Within r2SCAN+D4, scandium oxybromide (P4/nmm) is found to have a volume of 18 Å³ per atom. When ScOBr (Pmmn) is measured, the volume is 20.36 Å³/atom (293 K, diffraction).